| Compound | Space group | Case | Functional | Remark | Result | measured |
|---|---|---|---|---|---|---|
| defect chalcopyrite cadmium thiogallate | - | external pressure of 1.5 GPa | PET-OMAD-S (machine-learned potential) | - | elastic stiffness constant C44 35.03 GPa; ν_VRH 0.285; longitudinal sound velocity vl (polycrystalline) 4.279 km s⁻¹; transverse elastic wave velocity in the polycrystal 2.345 km s⁻¹; θD^el 280.3 K | CdGa2S4 (phase not stated) at ambient pressure: Debye temperature 394 K (100 K, calorimetric, effective value from heat capacity at the stated temperature) |
| TiRuAgAl | I-4m2 | - | PET-MAD-S 1.6 (machine-learned potential) | - | ΔEf -0.31 eV atom⁻¹ | - |
| LaNbSe4 | C2/c | - | r²SCAN | - | crystal density 5.640 g cm⁻³; average nearest-neighbour interatomic distance 2.596 angstrom; a 8.439 angstrom; lattice parameter b 14.47 angstrom; unit-cell edge length c 6.516 angstrom; ∠(a, c) of the conventional cell 125.8 deg | - |
| L11 CuPt | - | external pressure of 15 GPa | GGA-PBE | - | computed band gap 0.00 eV | - |
| AlB2N3 | I-4m2 | biaxially strained by +0.5% in the (100) plane | GGA-PBEsol | doubtful | harmonic mean of the directional hole effective masses 0.787 m_e | - |
| C2SiTa | P-4m2 | - | GGA-PBEsol | - | volume 12.2 Å³ per atom | - |
| rock-salt SrS | Fm-3m | - | GGA-PBEsol | without LO-TO splitting | highest optical phonon frequency at Γ 185 cm-1 | zone-centre TO phonon 185 cm⁻¹ |
| A15 InNb3 | - | - | SCAN | - | average DOS within approximately ±0.2 eV of the Fermi level 1.440 states/eV per atom | - |
| hexagonal lanthanum oxysulfide | - | biaxially strained by +0.8% in the (0001) plane | LDA | - | computed minimum direct energy gap 3.032 eV | - |
| Cu (copper) | Fm-3m | (001) biaxial strain, ε∥ = +1.6%, ε⊥ = 0 | GFN1-xTB (tight binding) | - | strain energy 3.314 meV/atom; average in-plane stress (tensile positive) 2.231 GPa | - |
| Ta7W | Im-3m | - | GGA-PBEsol | - | B0 220 GPa | - |
| AlRuTi2 | P3m1 | - | PET-MAD-S 1.6 (machine-learned potential) | - | B0 125 GPa | - |
| rock-salt ScN | Fm-3m | at 1.5 GPa | GGA-PBEsol | without LO-TO splitting | highest optical phonon frequency at Γ 311 cm-1 | ScN (Fm-3m): highest zone-centre phonon 340.7 cm⁻¹ (film, spectroscopic ellipsometry) |
| TaSi | Pm-3m | - | GGA-PBEsol | - | crystal density 11.40 g cm⁻³; average nearest-neighbour interatomic distance 2.704 angstrom; a 3.123 angstrom; mean Si-site bond distance (CN = 8) 2.704 angstrom | - |
| cubic barium chloride | Fm-3m | external pressure of 6 GPa | LDA | - | volume 26.9 Å³ per atom | BaCl2 (Fm-3m) at ambient pressure: volume 32.95 Å³/atom (diffraction) |
| Al3CoCuPt | P4mm | - | PET-OMat-S (machine-learned potential) | - | elastic stiffness constant C44 92.48 GPa; ν_VRH 0.384 | - |
| GaHSiSr | P3m1 | - | GGA-PBEsol | doubtful: the gap is so narrow that the bands may be inverted | harmonic mean of the directional hole effective masses 0.517 m_e | - |
| PbTe | P-6m2 | - | r²SCAN | doubtful: it includes the strain energy of another functional's geometry | ΔEf -0.35 eV atom⁻¹ | PbTe (Fm-3m): formation enthalpy -70.7 kJ/mol (298 K) |
| BV2 | P-3m1 | - | r²SCAN | - | average DOS within approximately ±0.2 eV of the Fermi level 0.685 states/eV per atom; Fermi velocity averaged over the Fermi surface 3.381 10⁵ m/s; direction-averaged Drude plasma frequency 4.481 eV; ab-plane unscreened plasma frequency 4.974 eV; c-axis Drude plasma frequency 3.281 eV; (ρλ)_avg over directions 9.036 10⁻¹⁶ Ω m² | - |
| SrHCl (strontium hydride chloride) | P4/nmm | - | GGA-PBEsol | - | elastic stiffness constant C44 27.55 GPa; ν_VRH 0.252; longitudinal sound velocity vl (polycrystalline) 4.640 km s⁻¹; transverse elastic wave velocity in the polycrystal 2.672 km s⁻¹; θD^el 331.9 K | - |
| 2H-silicon | - | +1.6% uniaxial deformation along [11-20] | GFN1-xTB (tight binding) | - | computed minimum direct energy gap 0.778 eV | unstrained Si (phase not stated): smallest direct gap 3.4 eV (4.2 K, at the Γ point) |
| CuIr | P4/mmm | - | GGA-PBEsol | - | product of resistivity and electron mean free path along the c direction 5.251 10⁻¹⁶ Ω m²; ν_VRH 0.358; longitudinal sound velocity vl (polycrystalline) 4.729 km s⁻¹; transverse elastic wave velocity in the polycrystal 2.223 km s⁻¹; θD^el 317.6 K | - |
| LiGa2Sn | Fm-3m | on the lattice of LiAg2Sn | GGA-PBEsol | - | average nearest-neighbour interatomic distance 2.836 angstrom; mean Ga-site bond distance (CN = 8) 2.836 angstrom | - |
| BaCO3 (barium carbonate) | R3m | +4.5% uniaxial deformation along [0001] | GGA-PBE | - | volume 16.1 Å³ per atom | unstrained BaCO3 (Pnma): volume 15.19 Å³/atom (diffraction) |
| face-centered cubic platinum | - | - | r²SCAN | - | average DOS within approximately ±0.2 eV of the Fermi level 1.736 states/eV per atom; Fermi velocity averaged over the Fermi surface 4.389 10⁵ m/s; modulus of rigidity (Hill average) 48.52 GPa; aggregate Young's modulus Y (VRH) 137.4 GPa; elastic stiffness constant C11 329.6 GPa; elastic stiffness constant C12 245.2 GPa | shear modulus 60.8 GPa (293 K), Young's modulus 173 GPa (fcc, 293 K), C11 346.7 GPa (fcc, 298 K), C12 250.7 GPa (single crystal, 300 K) |
| Mo3Ag | Pm-3m | - | MACE-MPA-0 (machine-learned potential) | - | volume 15.9 Å³ per atom | - |
| BaPb3Se4 | Pm-3m | - | PET-OMAD-S (machine-learned potential) | - | ΔEf -0.89 eV atom⁻¹ | - |
| NiAs-type TiAs | P63/mmc | - | LDA | without LO-TO splitting | highest optical phonon frequency at Γ 291 cm-1 | - |
| zircon-type lutetium orthovanadate | - | - | GGA-PBEsol | - | volume 12.7 Å³ per atom | volume 12.80 Å³/atom (298 K, diffraction) |
| Al5Ni | P4/mmm | - | SevenNet-l3i5 (machine-learned potential) | - | modulus of rigidity (Hill average) 28.14 GPa; aggregate Young's modulus Y (VRH) 77.52 GPa; elastic stiffness constant C11 162.9 GPa; elastic stiffness constant C12 97.45 GPa; elastic stiffness constant C13 81.13 GPa; elastic stiffness constant C33 121.2 GPa | - |
| B2TaV | P-6m2 | - | GGA-PBE | - | volume 13.5 Å³ per atom | - |
| orthorhombic silicon disulfide | - | biaxially strained by +1.2% in the (100) plane | PBE+D3(BJ) | - | a 5.343 angstrom; lattice parameter b 9.637 angstrom; unit-cell edge length c 5.589 angstrom; crystal density 2.128 g cm⁻³; average nearest-neighbour interatomic distance 2.146 angstrom; shortest S nearest-neighbour distance 2.146 angstrom | SiS2 (Ibam): a = 5.564 Å (structure determination, on the paper's own axes); unstrained SiS2 (orthorhombic, Ibam): density 2.02 g/cm³ |